{"formula": "Mg3AuZn2", "sg": "P4/mmm", "xc": "HSE12+SOC", "remark": "doubtful: the k-mesh, or the interpolation on it, may be too coarse", "density of states within about 0.2 eV of the Fermi level [states/eV per atom]": 0.204}
{"formula": "Sr2GaO3H", "sg": "I4mm", "xc": "r²SCAN", "remark": "without LO-TO splitting", "top optical phonon [cm⁻¹]": 932}
{"formula": "beta-HgS", "case": "+1% uniaxial deformation along [001], cell otherwise fixed", "xc": "BLYP", "calculated band gap [eV]": 0.0, "expt.": "HgS (F-43m): optical gap = 0.54 eV (film, absorption edge from transmission and reflection)"}
{"formula": "W2IrNi", "sg": "Pmm2", "case": "+3% uniaxial strain along [100], other dimensions held", "xc": "PET-OMat-S (machine-learned potential)", "lowest optical phonon at the zone centre (negative if imaginary) [cm⁻¹]": 71.91}